rigid-ion Morse (force field) predicts that ordered Ge0.5Si0.5O2 in #82 (remark: doubtful) has an atomic volume of 18.9 Å3/atom.

PBE gives AgLi2Sn in #225 a near-Fermi-level density of states (DOS, window half-width ≈ 0.2 eV) of 0.268 states/eV per atom and a Fermi velocity averaged over the Fermi surface of 11.16 10⁵ m/s.

HSE06@PBE gives corundum-type In2O3 in #167 (+1.2% (0001) biaxial strain) a computed band gap of 2.25 eV. Experimentally, unstrained In2O3 (corundum (α), R-3c) has an optical gap of 3.7 eV.

PET-OMat-S (machine-learned potential) gives galena (PbS) (-1% (001) biaxial strain) an E(ε) − E(0) of 2.335 meV per atom and a mean in-plane stress (negative in compression) of -1.430 GPa.

PBE gives Ru in Im-3m a near-Fermi-level density of states (DOS, window half-width ≈ 0.2 eV) of 1.881 states/eV per atom and a Fermi velocity averaged over the Fermi surface of 3.802 10⁵ m/s.

PBE predicts that AgBiO2 in #166 (+1.5% (0001) biaxial strain) has a me* of 0.46 m_0.

rev-vdW-DF2 gives ordered W0.5Mo0.5O3 in #31 a me* of 0.77 m_0.

r2SCAN+rVV10 predicts that WMoO4 in P-6m2 (+1% uniaxial strain along [1-100]) has a lowest optical-branch frequency at the BZ center (negative for an imaginary mode) of 29.68 1/cm.

PBE gives CN2Ti2V in #164 (uniaxial strain ∥ [0001]: +0.8%) (remark: doubtful) an average Poisson strain of -0.194 %.

LDA predicts that a sheet of S2Ta has a near-Fermi-level density of states (DOS, window half-width ≈ 0.2 eV) of 0.525 states/eV per atom.

r2SCAN predicts that ordered Sc0.5In0.5N in #166 has a direction-averaged hole mass mh (harmonic mean) of 0.422 m_0.

PET-MAD-S 1.6+D3(BJ) (machine-learned potential) predicts that Rb5PF2 in P4/mmm has an atomic volume of 34.0 Å3/atom.

PBEsol predicts that Br3Na2 in #167 has an atomic volume of 27.8 Å3/atom.

PET-MAD-S 1.6 (machine-learned potential) gives WO3 in P4/nmm (+3% uniaxial strain along [110], other dimensions held) an E(ε) − E(0) of 17.96 meV per atom and a uniaxial normal stress (compression negative) of 13.33 GPa.

GFN1-xTB (tight binding) gives Al4AsP2Sb in #111 an elastic stiffness c44 of 23.96 GPa, an isotropic Poisson ratio (VRH) of 0.327, an empirically predicted hardness HV of 3.577 GPa, a vL (polycrystal) of 5.191 km s⁻¹, a transverse sound velocity vt of the polycrystalline aggregate of 2.630 km s⁻¹ and a Debye temperature from elastic constants of 312.2 K.

LDA gives orthorhombic InS (under +4.5% shear between [100] and [001]) a computed direct gap Eg,dir of 1.400 eV. Measurements on unstrained InS (orthorhombic, Pnnm) find a smallest direct gap of 2.58 eV (single crystal, 10 K, optical absorption).

LDA gives YTaO4 in C2/m a computed direct gap Eg,dir of 4.238 eV. In the lab, YTaO4 (C2/c) shows a band gap of 5.0 eV (transmittance).

PBE+D3(BJ) predicts that Ca2AlSb in Amm2 has a near-Fermi-level density of states (DOS, window half-width ≈ 0.2 eV) of 0.694 states/eV per atom and a Fermi velocity averaged over the Fermi surface of 3.259 10⁵ m/s.

PBEsol predicts that ordered Si0.5Ge0.5 in #166 (-1% (11-20) biaxial strain) has a unit-cell parameter c of 18.99 Å, a volumetric mass density of 3.992 g/cm3, a mean NN distance of 2.356 Å, a shortest Si nearest-neighbour distance of 2.330 Å, a longest Si bond length in the first coordination shell of 2.392 Å and a strain along the (11-20) plane normal of 0.504 %.

PBE gives GeSe2 in #43 (+2.25% (001) biaxial strain, out-of-plane dimension fixed) a me* of 0.32 m_0.

SevenNet-l3i5 (machine-learned potential) gives C2N3Zr5 in #166 (+1.2% (0001) biaxial strain) an E(ε) − E(0) of 4.754 meV per atom and a mean in-plane stress (negative in compression) of 4.946 GPa.

r2SCAN predicts that CuNbO3 in #148 has an atomic volume of 11.4 Å3/atom. In the lab, CuNbO3 (C2/m) shows a volume of 13.54 Å³/atom (diffraction).

PET-OMAD-S (machine-learned potential) gives MoNTi in #119 (remark: without LO-TO splitting) a top zone-centre optical mode of 660 1/cm.

r2SCAN gives ordered Sn0.125Si0.875C in #156 a direction-averaged hole mass mh (harmonic mean) of 0.597 m_0.